DFT results

compound  symmetry  experiment  theory  result
MoNb₂N₃  #194  -  PBEsol  second-order elastic constant C33 644.8 GPa; second-order elastic constant C44 154.8 GPa; polycrystalline Poisson's ratio ν (Hill average) 0.276; longitudinal sound velocity vl (polycrystalline) 8.250 km/s; polycrystalline transverse sound velocity 4.586 km/s; Debye temperature from elastic constants 700.3 K
Sn₆SiC  #156  -  optB88-vdW  second-order elastic constant C33 95.26 GPa; second-order elastic constant C44 20.98 GPa; polycrystalline Poisson's ratio ν (Hill average) 0.275; Vickers hardness predicted by an empirical model 3.386 GPa; longitudinal sound velocity vl (polycrystalline) 3.714 km/s; polycrystalline transverse sound velocity 2.068 km/s
LiCaScF6  P3  -  PBEsol  second-order elastic constant C33 140.3 GPa; second-order elastic constant C44 57.33 GPa; polycrystalline Poisson's ratio ν (Hill average) 0.299; longitudinal sound velocity vl (polycrystalline) 6.431 km/s; polycrystalline transverse sound velocity 3.441 km/s; Debye temperature from elastic constants 522.9 K
hexagonal TiB₂  -  C33 440 GPa (single crystal), C44 262.6 GPa (single crystal, 300 K), Poisson's ratio 0.11 (298 K), longitudinal speed of sound 10.93 km/s (ceramic of density 4.452 g/cm3), transverse speed of sound 7431 m/s (ceramic)  PBEsol  second-order elastic constant C33 477.3 GPa; second-order elastic constant C44 275.9 GPa; max. Γ phonon freq. (computed cell) 904.0 cm-1; polycrystalline Poisson's ratio ν (Hill average) 0.119; longitudinal sound velocity vl (polycrystalline) 11.69 km/s; polycrystalline transverse sound velocity 7.691 km/s
ZrAl₂Si₂  #164  -  PBEsol  second-order elastic constant C33 162.0 GPa; second-order elastic constant C44 66.25 GPa; ħω_p (directional average) 2.986 eV; bare in-plane plasma frequency ωp,ab 3.495 eV; Drude plasma energy ħω_p along the c axis 1.520 eV; ρ × λ (directional average) 32.44 10⁻¹⁶ Ω m²
Nb₄AuZnC₂  #187  -  PBEsol  second-order elastic constant C33 285.5 GPa; second-order elastic constant C44 86.82 GPa; polycrystalline Poisson's ratio ν (Hill average) 0.292; longitudinal sound velocity vl (polycrystalline) 5.765 km/s; polycrystalline transverse sound velocity 3.126 km/s; Debye temperature from elastic constants 426.5 K
Ba₂AgN  #160  -  PBEsol  second-order elastic constant C33 68.51 GPa; second-order elastic constant C44 17.84 GPa; polycrystalline Poisson's ratio ν (Hill average) 0.326; longitudinal sound velocity vl (polycrystalline) 2.940 km/s; polycrystalline transverse sound velocity 1.495 km/s; Debye temperature from elastic constants 165.3 K
Sc₄NiCu₃  #123  -  PBEsol  second-order elastic constant C33 140.4 GPa; second-order elastic constant C44 49.12 GPa; polycrystalline Poisson's ratio ν (Hill average) 0.325; longitudinal sound velocity vl (polycrystalline) 5.352 km/s; polycrystalline transverse sound velocity 2.727 km/s; Debye temperature from elastic constants 359.5 K
TiWMo2Si8  P4/mmm  -  PBEsol  second-order elastic constant C33 447.3 GPa; second-order elastic constant C44 202.8 GPa; polycrystalline Poisson's ratio ν (Hill average) 0.174; longitudinal sound velocity vl (polycrystalline) 7.983 km/s; polycrystalline transverse sound velocity 5.014 km/s; Debye temperature from elastic constants 691.5 K
Ga₃PBi₂  #156  -  PBEsol  second-order elastic constant C33 96.94 GPa; second-order elastic constant C44 22.26 GPa; polycrystalline Poisson's ratio ν (Hill average) 0.289; longitudinal sound velocity vl (polycrystalline) 3.515 km/s; polycrystalline transverse sound velocity 1.914 km/s; Debye temperature from elastic constants 210.3 K
LuScCu₂O₄  #164  -  PBEsol  second-order elastic constant C33 353.6 GPa; second-order elastic constant C44 16.57 GPa; polycrystalline Poisson's ratio ν (Hill average) 0.367; longitudinal sound velocity vl (polycrystalline) 5.535 km/s; polycrystalline transverse sound velocity 2.539 km/s; Debye temperature from elastic constants 358.5 K
V₂AlO  #194  -  PBEsol  second-order elastic constant C33 405.0 GPa; second-order elastic constant C44 147.6 GPa; polycrystalline Poisson's ratio ν (Hill average) 0.268; longitudinal sound velocity vl (polycrystalline) 8.081 km/s; polycrystalline transverse sound velocity 4.553 km/s; Debye temperature from elastic constants 674.9 K